Computed values

Within PBE, MnS (No. 194) (pressure: 20 GPa) is found to have an average volume per atom of 11.9 Å^3/atom. When MnS (F-43m) at ambient pressure is measured, the volume is 21.95 Å³/atom (diffraction). Within PBE+D3(BJ), LaLuAl₂O₆ (No. 155) (+3% isotropic strain within the (0001) plane) is found to have a hole eff. mass (directional harmonic avg.) of 0.916 mₑ. Within MEAM (force field), tetrataenite (FeNi) is found to have an average volume per atom of 11.5 Å^3/atom. When FeNi (P4/mmm) is measured, the volume is 11.49 Å³/atom (diffraction). Within r2SCAN, half-Heusler TaFeSb (No. 216) is found to have a hole eff. mass (directional harmonic avg.) of 0.922 mₑ, a G_VRH of 98.08 GPa, a VRH Young's modulus of 251.1 GPa, an elastic constant C11 of 358.9 GPa and an elastic constant C12 of 105.7 GPa. Within PBE, CaZrRh2In10 (Pmmm) (-2.4% uniaxial strain along [001]) is found to have an average volume per atom of 22.8 Å^3/atom. Within MACE-MPA-0 (machine-learned potential), BaPd5 (P6/mmm) is found to have an elastic constant C44 of 47.78 GPa, a Poisson's ratio ν_H in the Hill approximation of 0.302, an aggregate compressional wave velocity V_P of 3.867 km/s, a v_t (polycrystal) of 2.061 km/s and a Debye temperature (elastic) of 251.8 K. GeSiCSn (No. 25) was studied in rSCAN, where its average DOS within approximately ±0.2 eV of the Fermi level equals 0.247 states/eV per atom and its average electron speed at the Fermi level equals 8.789 10⁵ m/s. A 2D slab of ordered W₀.₅Mo₀.₅SSe (strained +0.75% along both in-plane axes) was studied in PBE, where its energy relative to the unstrained structure equals 1.389 meV per atom and its mean normal membrane stress (tension positive) equals 1.110 N/m. ordered BaHf₀.₅Zr₀.₅O₃ (No. 123) (pressure: 6 GPa) was studied in PBEsol, where its low-frequency dielectric constant equals 45.8. A15 Ta₃Si (-1.5% [110] uniaxial strain) was studied in PET-OMat-S (machine-learned potential), where its energy relative to the unstrained structure equals 2.528 meV per atom and its σ (uniaxial, tension positive) equals -3.233 GPa. ordered In₀.₅Ga₀.₅AlO₃ (No. 8) was studied in MACE-MPA-0 (machine-learned potential), where its minimum optical phonon frequency ω_min at the Γ point (imaginary modes negative) equals 102.2 1/cm. Y₃Sc₂InN₆ (No. 10) (+1.5% strain along the [100] axis, no transverse cell relaxation) was studied in PBE, where its average electron effective mass equals 0.26 mₑ. Within r2SCAN, Cs3CrF6 (Fm-3m) is found to have a max. atomic spin moment m_s of 2.870 Bohr magnetons. 1T-HfSe₂ (No. 164) was studied in PBE+D3(BJ), where its elastic constant C33 equals 46.12 GPa and its elastic constant C44 equals 14.13 GPa. cubic antiperovskite Ca₃SnO (+2.25% strain along the [001] axis, no transverse cell relaxation) was studied in LDA, where its energy relative to the unstrained structure equals 3.983 meV per atom and its σ (uniaxial, tension positive) equals 2.583 GPa. Within PET-OMAD-S (machine-learned potential), Ir₃AgCu₄Al₈ (No. 8) (-0.5% isotropic strain within the (100) plane) is found to have an energy relative to the unstrained structure of 0.581 meV per atom and a mean biaxial stress (tension positive) of -1.257 GPa.